Compound & Symmetry & System & expt. & Functional & Remark & Result \\
\hline
MnFeP$_{2}$S$_{6}$ & C2, #5 & uniaxial strain ∥ [010]: +2.25%, transverse dimensions constant & - & rev-vdW-DF2 & - & mean nearest-neighbor separation 2.147 Å; smallest first-neighbour distance of sulfur 2.054 Å; longest S–neighbour distance in the first coordination sphere 2.060 Å \\
AuAlH4 & Cmmm & - & - & r²SCAN & - & theoretical band gap 0.00 eV \\
Ga8Se7S & P3m1 & - & - & PBE+D3(BJ) & - & lattice parameter along the a axis 3.752 Å; unit cell dimension c 31.56 Å; calculated density 4.933 g/cc; mean nearest-neighbor separation 2.448 Å; smallest first-neighbour distance of gallium 2.391 Å; longest Ga–neighbour distance in the first coordination sphere 2.471 Å \\
CdMg$_{3}$Sn$_{2}$O$_{8}$ & Imm2, #44 & - & - & GGA-PBEsol & - & lattice parameter along the a axis 6.144 Å; b lattice parameter 6.327 Å; unit cell dimension c 8.784 Å; calculated density 5.356 g/cc; mean nearest-neighbor separation 2.058 Å; smallest first-neighbour distance of oxygen 2.032 Å \\
WMo$_{3}$S$_{8}$ & - & nanosheet, uniaxially strained by +4.5% along a shortest lattice vector & - & r²SCAN & - & electron band mass 0.38 m_e \\
delta-TaN & Fm$\bar{3}$m, #225 & - & TaN (phase not stated): bulk modulus = 288 GPa & r²SCAN & - & K$_{0}$ 352 GPa \\
Au3Cu3Sn2 & P-6m2 & +1% biaxial strain in the (0001) plane & - & GGA-PBE & - & volume 17.8 Å³/atom \\
CaZn$_{2}$S$_{2}$Se & P3m1, #156 & - & - & GGA-PBEsol & - & low-frequency dielectric constant 9.3 \\
Ru$_{3}$Ni & Immm, #71 & - & - & GGA-PBE & - & density of states within about 0.2 eV of the Fermi energy 1.122 states/eV per atom; mean Fermi speed 3.435 10⁵ m/s \\
zinc blende WN & - & - & - & PET-OMat-S (machine-learned potential) & - & total energy with respect to the P63mc structure 370.0 meV per atom \\
o-HfO$_{2}$ & Pca2$_{1}$, #29 & - & HfO2 (phase not stated): band gap = 5.6 eV (approximate, gate dielectric) & GGA-PBE & - & theoretical band gap 4.54 eV \\
rutile SnO2 & P42/mnm & -1% uniaxial strain along [001] & - & GGA-PBEsol & - & lowest optical phonon frequency at Γ (imaginary shown as negative) 100.2 cm^-1 \\
Zn$_{2}$SSe & P3m1, #156 & (0001) plane strained biaxially by -4.5% & - & GW (G0W0 from LDA) & - & theoretical direct band gap 1.987 eV \\
Ta$_{2}$NbN$_{3}$ & R32, #155 & +1.6% (10$\bar{1}$0) biaxial strain, out-of-plane dimension fixed & - & LDA & without LO-TO splitting & highest Γ-point phonon frequency 567 cm^-1 \\
LaYCo$_{6}$Sn$_{4}$ & P6/mmm, #191 & - & - & GGA-PBE & - & volume 17.9 Å³/atom \\
Si3As4 & P63/m & - & - & r²SCAN & - & ΔE$_{f}$ 0.19 eV per atom \\
rock salt BaS & - & - & band gap = 3.81 eV (NaCl type, single crystal, 2 K, indirect, X conduction band to Γ valence band) & HSE & - & theoretical band gap 3.17 eV \\
HfSn$_{3}$O$_{8}$ & Pm, #6 & uniaxial strain ε = +1.6% along [100] & - & vdW-DF-cx & - & theoretical band gap 2.08 eV \\
ScNi$_{6}$AsP$_{3}$ & P$\bar{6}$m2, #187 & - & - & GGA-PBE & - & lattice parameter along the a axis 6.706 Å; unit cell dimension c 3.551 Å; calculated density 6.784 g/cc; mean nearest-neighbor separation 2.325 Å; smallest first-neighbour distance of nickel 2.198 Å; longest Ni–neighbour distance in the first coordination sphere 2.771 Å \\
Ag$_{6}$InSn & P4/mmm, #123 & - & - & PET-OMAD-S (machine-learned potential) & - & K$_{0}$ 104 GPa \\
SnSiGe$_{2}$ & Pm, #6 & uniaxial strain ε = +2% along [001] & - & GFN1-xTB (tight binding) & - & volume 25.5 Å³/atom \\
Mn$_{6}$RuPtO$_{2}$ & P4/mmm, #123 & - & - & GGA-PBEsol & - & magnetization M 1.86 μB/atom \\
ZnSiO$_{3}$ & Ibam, #72 & uniaxial strain ε = -1% along [010] & unstrained ZnSiO3 (C2/c): volume = 11.05 Å³/atom (diffraction) & SevenNet-0 (machine-learned potential) & - & volume 14.4 Å³/atom \\
LaAu$_{3}$SiAl & P2/m, #10 & uniaxial strain ε = -4.5% along [100] & - & GGA-PBE & - & density of states within about 0.2 eV of the Fermi energy 0.375 states/eV per atom; E$_{strain}$ 15.15 meV per atom; uniaxial stress (tension positive) -5.603 GPa \\